First-principles data

* Pb2TiSnO6 (P4/mmm): SevenNet-l3i5+D3(BJ) (machine-learned potential) volume 13.0 Å³/atom
* PtRu2GaAl2 (Cmmm), at 7.5 GPa: PET-OMat-S (machine-learned potential) volume 13.4 Å³/atom
* boron nitride (P-6m2), uniaxial [11-20] strain of -3%: GFN1-xTB (tight binding) volume 9.1 Å³/atom; vs lab value: unstrained BN (F-43m): volume 5.91 Å³/atom (diffraction)
* ordered Zn0.25Cd0.75O (P-43m), uniaxial [001] strain of +2.25%: PW91 volume 15.6 Å³/atom
* ordered Hf0.25Ti0.75O2 (C2/m): GFN1-xTB (tight binding) volume 9.7 Å³/atom
* B1 sodium bromide: DFT-r2SCAN volume 26.1 Å³/atom; vs lab value: volume 26.64 Å³/atom (diffraction)
* InGaO3 (Cm): PET-MAD-S 1.6 (machine-learned potential) volume 11.9 Å³/atom; vs lab value: InGaO3 (P63/mmc): volume 11.42 Å³/atom (diffraction)
* ordered Ba0.5Sr0.5Zr0.5Ti0.5O3 (Pmmm), 4 GPa: DFT-PBE volume 13.4 Å³/atom
* ordered Ge1.5Si1.5N4 (Pm), uniaxial [001] strain of -1%: PET-OMAD-S+D3(BJ) (machine-learned potential) volume 11.2 Å³/atom
* CdZn3SeTe3 (Pmm2): Stillinger-Weber (force field) volume 28.2 Å³/atom
* FeCo2NiB4 (Pm), -1% uniaxial strain along [010]: PET-OMat-S (machine-learned potential) volume 7.8 Å³/atom
* Sn3Ge4Si3 (Cm), +1% biaxial strain in the (11-20) plane: GFN1-xTB (tight binding) volume 25.9 Å³/atom
* ordered W0.25Mo0.75 (P2/m), ε_biax = +1.5% in the (001) plane: SevenNet-l3i5 (machine-learned potential) volume 16.1 Å³/atom
* MgZn2O3 (P3m1), ε_biax = -3% in the (10-10) plane: DFT-PBE volume 12.0 Å³/atom
* titanium monosulfide (P63mc): DFT-PBEsol volume 18.2 Å³/atom; vs lab value: TiS (R-3m): volume 14.86 Å³/atom (diffraction)
* Co2CuIn (P3m1): PET-OMat-S (machine-learned potential) volume 14.2 Å³/atom
* YNi2P2 (I4/mmm): DFT-PBEsol volume 13.6 Å³/atom
* K2PdO2 (Immm): PBEsol+U volume 16.8 Å³/atom
* WCu (P4/nmm): DFT-r2SCAN volume 14.1 Å³/atom
* AgS (F-43m): MS2 volume 22.6 Å³/atom
* Fe2Co2PdPtMnNi (R3m), at 3 GPa: MACE-MPA-0 (machine-learned potential) volume 12.7 Å³/atom
* ordered Mg0.5Cd0.5Te (I-42d), uniaxial [001] strain of +3%: PET-OMat-S+D3(BJ) (machine-learned potential) volume 34.0 Å³/atom
* Al4BiAs2Sb (R3m): r2SCAN+D4 volume 26.4 Å³/atom
* silica (I4/mmm), 9 GPa: SevenNet-0 (machine-learned potential) volume 16.7 Å³/atom; vs lab value: SiO2 (P3221) at ambient pressure: volume 12.55 Å³/atom (diffraction)
* ZnBi (Pbca): DFT-PBEsol volume 26.3 Å³/atom; vs lab value: ZnBi (P63mc): volume 33.44 Å³/atom (diffraction)
* Pr2Co14Al3 (R-3m): DFT-PBE volume 13.4 Å³/atom
* ordered CdSn0.5Si0.5O3 (R3): MACE-MPA-0+D3(BJ) (machine-learned potential) volume 11.9 Å³/atom
* rock-salt scandium antimonide (Fm-3m): DFT (LDA) volume 23.8 Å³/atom; vs lab value: volume 25.14 Å³/atom (diffraction)
* In2PAs (F-43m): optB88-vdW volume 28.3 Å³/atom
* PbCd3Se4 (Cm), ε_biax = -2.4% in the (100) plane: PET-OMat-S+D3(BJ) (machine-learned potential) volume 27.7 Å³/atom
* InAlNSb (R3m): DFT-r2SCAN volume 21.7 Å³/atom
* ordered Sn0.5Ge0.25Si0.25O2 (Cmm2): SevenNet-l3i5 (machine-learned potential) volume 10.7 Å³/atom